tetragonal NbNi4 [I4/m] | DFT-r2SCAN | formation energy -0.17 eV/atom
orthorhombic Fe2NiB [Pnma] | DFT (LDA) | electronic DOS in a window of about ±0.4 eV centered on the Fermi energy 0.782 states/eV per atom | spin polarization near the Fermi level -27.53 % | largest atomic spin magnetic moment 2.051 μB
tetragonal InAlP2 [P-4m2], [001] axis strained uniaxially by +2% | GFN1-xTB (tight binding) | energy relative to the unstrained structure 1.530 meV per atom | axial stress under uniaxial loading (tensile positive) 1.055 GPa
tetragonal La2Pt3ZnSn4 [P-4m2], +3% (001) biaxial strain | DFT-PBEsol | electronic DOS in a window of about ±0.2 eV centered on the Fermi energy 0.455 states/eV per atom | avg. in-plane stress (+ = tension) 2.412 GPa
tetragonal Ba2RuPbS6 [P4/mmm] | DFT-r2SCAN | a-axis lattice constant 5.013 Å | unit-cell edge length c 10.05 Å | ρ 5.096 g/cc | avg. NN distance r_NN 2.632 Å | shortest Ru–X distance (X in the first shell) 2.297 Å | longest Ru bond length in the first coordination shell 2.507 Å
trigonal Mo2TiSe6 [P-31m] | PET-OMat-S (machine-learned potential) (remark: doubtful: it includes the strain energy of another functional's geometry) | formation energy -0.65 eV/atom
tetragonal Mg2SiO4 [I-42d] | DFT-PBEsol | CBM effective mass 0.40 m_e
tetragonal Ti4RuAu [P4/mmm] | DFT-HSE06 | electronic DOS in a window of about ±0.2 eV centered on the Fermi energy 0.379 states/eV per atom
Sr3SiO [Pnma], -1.2% biaxial strain in the (001) plane | MACE-MPA-0 (machine-learned potential) | atomic volume 25.2 Å³ per atom [lab value: unstrained Sr3SiO (Pnma): volume = 25.54 Å³/atom (diffraction)]
orthorhombic Mo2Co5Ru [Amm2] | SevenNet-l3i5 (machine-learned potential) | atomic volume 12.2 Å³ per atom
hexagonal VCo7 [P-6m2] | DFT-r2SCAN (remark: doubtful) | electronic DOS in a window of about ±0.2 eV centered on the Fermi energy 0.791 states/eV per atom | spin polarization near the Fermi level -62.42 % | Hill shear modulus 94.37 GPa | aggregate Young's modulus Y (VRH) 246.7 GPa | second-order elastic constant C11 342.9 GPa | second-order elastic constant C12 188.3 GPa
monoclinic AuHg2InS4 [Cm] | DFT-PBEsol | atomic volume 24.6 Å³ per atom
trigonal RhAgPtAl5 [P3m1] | DFT-r2SCAN | formation energy -0.55 eV/atom
monoclinic CsVAs2O7 [C2] | WC | largest atomic spin magnetic moment 1.753 μB
triclinic C6Al2Cl10N2S4 [P-1], [001] axis strained uniaxially by -2% | HSE06+D3 | longest S bond length in the first coordination shell 1.703 Å
TaRhNi2 [P4/mmm] | v2-sregTM | calculated band gap 0.00 eV